Simulation summary

[r2SCAN+rVV10] PbGe3Se4 in No. 6: cell volume per atom = 25.9 A^3/atom
[WC] Ni3PtPdGeSi3 in No. 6: cell volume per atom = 13.0 A^3/atom
[SevenNet-l3i5+D3(BJ) (machine-learned potential)] Al2Ga3InTe6 in No. 8: cell volume per atom = 30.3 A^3/atom
[MACE-MPA-0+D3(BJ) (machine-learned potential)] SnSiO4 in No. 9: cell volume per atom = 16.2 A^3/atom
[DFT (PBEsol)] Tl2Na3Br5 in No. 12: cell volume per atom = 30.2 A^3/atom
[DFT (PBEsol)] C11b PdTi2: cell volume per atom = 15.5 A^3/atom [experiment: volume 16.00 Å³/atom (diffraction)]
[PET-OMAD-S (machine-learned potential)] SnRh8 in No. 139: cell volume per atom = 14.1 A^3/atom
[r2SCAN meta-GGA] Cu2CdSiS3Se in Cm: cell volume per atom = 19.9 A^3/atom